r2SCAN+rVV10 gives AlBaInSe$_{4}$ [I222] a formation energy from the elements of -1.4 eV per atom.
a study of an altermagnet's splitting in HSE06 (with r2SCAN+U's k-mesh correction) predicts that AsFMnNiO$_{4}$ [C2/c] has a HSE06 mean altermagnetic band splitting of 0.086 eV.
HSE gives Na$_{2}$Se$_{4}$SiZn [C2] a computed E$_{g}$ of 3.4 eV.
r²SCAN gives DyLi$_{7}$S$_{5}$ [P2/m] a ρ of 2.81 g/cm3 and an E$_{hull}$ (compound itself excluded from the hull) of 14 meV per atom.
GGA-PBE predicts that K2NaAlAs2 [Ibam] has a mean atomic volume of 28 Å^3/atom.
GGA-PBEsol gives Co$_{2}$CsSe$_{2}$ [I4/mmm] (remark: the magnetic order is undecided) a net magnetization of 0.3 μ_B/atom.
r2SCAN+rVV10 gives Br$_{5}$Hg$_{3}$I [Cc] a ρ of 6.40 g/cm3, an E$_{hull}$ (compound itself excluded from the hull) of 4 meV per atom and a cohesive energy per atom of 1.74 eV per atom.
r2SCAN+U predicts that Mn$_{2}$MoO$_{6}$Sc [R3] has a computed E$_{g}$ of 0.9 eV.
r²SCAN predicts that CaMoO$_{5}$Ti [Pmn2$_{1}$] has a formation energy from the elements of -2.8 eV per atom.
r²SCAN predicts that CsF$_{7}$Y$_{2}$ [Cmmm] has a mean atomic volume of 16 Å^3/atom.
r2SCAN+rVV10 gives F$_{6}$KP [P4/nmm] a net magnetization of 0.0 μ_B/atom.
r2SCAN+rVV10 gives KAgPdF6 [P312] a computed E$_{g}$ of 1.4 eV.
HSE gives MnO [I-4m2] a computed minimum direct band gap of 1.93 eV and a ρ of 4.50 g/cm3. In experiments on MnO (Fm-3m), the density is 5.4 g/cm³ (given as specific gravity).
r2SCAN+rVV10 gives STl [P2$_{1}$/c] a mean atomic volume of 28 Å^3/atom. When STl (I4/mcm) is measured, the volume is 25.76 Å³/atom (diffraction).
r2SCAN+U predicts that CrMnO$_{6}$V [P4$_{2}$nm] has a ρ of 4.89 g/cm3.
r2SCAN+U predicts that CrO$_{3}$Ti [Pnma] has a formation energy from the elements of -2.7 eV per atom.